DFT results

CoNi$_2$Cu [P4mm], biaxially strained by -2% in the (001) plane by PBE -> lattice constant a 2.443 angstrom, lattice constant c 7.340 angstrom, density 9.091 g/cm³, average nearest-neighbor distance 2.443 angstrom, min. Co–1NN distance 2.443 angstrom, distance from Co to its farthest first-shell neighbor 2.574 angstrom
CuAu-ordered InGaP2 [P-4m2] by PBE -> lattice constant a 4.041 angstrom, lattice constant c 5.766 angstrom, density 4.347 g/cm³, average nearest-neighbor distance 2.449 angstrom
Fe4N [Pm-3m] by PBEsol -> lattice constant a 3.700 angstrom, density 7.784 g/cm³, average nearest-neighbor distance 2.003 angstrom; vs measured: a = 3.8 Å (γ' (cubic)), density 7.21 g/cm³ (roaldite, γ')
HfZrAs4 [Pmn21], +1.5% biaxial strain in the (100) plane by LDA -> lattice constant a 3.598 angstrom, b-axis length 6.815 angstrom, lattice constant c 9.035 angstrom, density 8.536 g/cm³, average nearest-neighbor distance 2.700 angstrom, min. Zr–1NN distance 2.760 angstrom
HgZnS$_2$ [P3m1], biaxially strained by +1% in the (11$\bar{2}$0) plane by PBEsol -> lattice constant a 3.967 angstrom, lattice constant c 6.644 angstrom, density 6.115 g/cm³, average nearest-neighbor distance 2.386 angstrom, min. Zn–1NN distance 2.321 angstrom, distance from Zn to its farthest first-shell neighbor 2.397 angstrom
NiHI [P6$_3$/mmc], -0.75% strain applied along the [0001] axis by PBE -> lattice constant a 4.408 angstrom, lattice constant c 6.409 angstrom, density 5.748 g/cm³, average nearest-neighbor distance 1.916 angstrom, min. H–1NN distance 1.602 angstrom, distance from H to its farthest first-shell neighbor 1.602 angstrom
VFeO3 [R-3] by PBE+U -> lattice constant a 5.120 angstrom, lattice constant c 13.97 angstrom; vs measured: a = 5.026, c = 13.735 Å (ilmenite)
LiAg$_3$Cl$_4$ [C2/m] by PBE -> lattice constant a 12.96 angstrom, b-axis length 3.872 angstrom, lattice constant c 6.798 angstrom, density 4.671 g/cm³, average nearest-neighbor distance 2.702 angstrom, conventional unit-cell parameter β 100.1 °
Ta2NbMoSe8 [Imm2], +2.4% biaxial strain in the (010) plane by PBE+D3(BJ) -> lattice constant a 3.471 angstrom, b-axis length 24.98 angstrom, lattice constant c 6.014 angstrom, density 7.529 g/cm³, average nearest-neighbor distance 2.587 angstrom, min. Mo–1NN distance 2.560 angstrom
tetragonal BaNi$_2$As$_2$ [I4/mmm], biaxially strained by +2.25% in the (001) plane by PBEsol -> lattice constant a 4.178 angstrom, lattice constant c 11.29 angstrom, density 6.819 g/cm³, average nearest-neighbor distance 2.566 angstrom, min. Ba–1NN distance 3.432 angstrom, distance from Ba to its farthest first-shell neighbor 3.511 angstrom; vs measured: unstrained BaNi2As2 (I4/mmm): a = 4.112, c = 11.54 Å
LuSi2TaO8 [I-4] by PBE -> lattice constant a 4.743 angstrom, lattice constant c 10.60 angstrom, density 7.519 g/cm³, average nearest-neighbor distance 1.745 angstrom, min. O–1NN distance 1.664 angstrom, distance from O to its farthest first-shell neighbor 1.671 angstrom
B6As [R-3m] by PBE -> lattice constant a 6.154 angstrom, lattice constant c 11.92 angstrom, density 3.562 g/cm³, average nearest-neighbor distance 1.790 angstrom; vs measured: a = 6.16, c = 11.93 Å (rhombohedral), density 3.58 g/cm³ (rhombohedral)